[r²SCAN+rVV10] niobium tungsten telluride (NbWTe4) [Cm]: cell volume per atom = 26.1 Å³ per atom
[r2SCAN meta-GGA] intermetallic Co3Ir [P-6m2] (remark: doubtful: two programs disagree under PBEsol): lattice constant c = 8.134 Å
[HSE06 hybrid DFT] LuScTi2O7 [C2]: calculated E_gap = 5.50 eV
[LAK] cesium gold selenide (CsAuSe) [Cmcm]: calculated min. direct gap = 2.363 eV
[r²SCAN+D3(BJ)] γ-gallium selenide, under uniaxial strain of +1.6% in the [11-20] direction: cell volume per atom = 24.7 Å³ per atom [experiment: unstrained GaSe (P63/mmc): volume = 24.13 Å³/atom (diffraction)]
[r²SCAN+SOC] lanthanum lutetium aluminum sulfide (La2LuAlS6) [R3]: average electron effective mass = 0.92 m_0
[r2SCAN meta-GGA] intermetallic ZrPt8 [I4/mmm]: cell volume per atom = 15.7 Å³ per atom
[HSE06 hybrid DFT] intermetallic BaPt2Li4 [I4/mmm]: frequency of the lowest Γ-point optical mode (negative values denote imaginary frequencies) = 35.24 cm^-1
[DFT (PBEsol)] intermetallic In2SnPb [I-4m2], under uniaxial strain of +2% in the [010] direction: frequency of the lowest Γ-point optical mode (negative values denote imaginary frequencies) = 59.03 cm^-1
[HSE06 hybrid DFT] intermetallic TaPd2Zn [Fmmm]: calculated E_gap = 0.00 eV
[r2SCAN meta-GGA] BaMgZrSe4 [P4/nbm]: a = 8.280 Å, lattice constant c = 6.658 Å, mass density = 4.138 g cm⁻³, avg. NN distance r_NN = 2.681 Å, smallest first-neighbour distance of magnesium = 2.620 Å, longest Mg–neighbour distance in the first coordination sphere = 2.620 Å
[HSE03+SOC] intermetallic WRuCu2 [Ama2]: calculated E_gap = 0.00 eV